Formula; Space group; System; experiment; Method; Remark; Result
InAu3; Pm-3m; -; InAu3 (Pmmn): volume = 17.98 Å³/atom (diffraction); PBE+SOC; -; atomic volume 18.8 A^3/atom
Sn4Ge7Si; P3m1; -; -; optB88-vdW; -; N(E) within ~0.4 eV of EF 0.136 states/eV per atom
ordered Na0.5Li0.5S; P-3m1; -; -; DFT-PBE; doubtful: it includes the strain energy of another functional's geometry; energy difference ΔE with respect to the P63/mmc ordered configuration 36.75 meV atom⁻¹
NbSiC2; P3m1; -1% biaxial strain in the (0001) plane; -; DFT-PBEsol; -; "N(E) within ~0.2 eV of EF 0.418 states/eV per atom; strain energy per atom 2.923 meV atom⁻¹; mean in-plane normal stress in the tension-positive convention -3.579 GPa"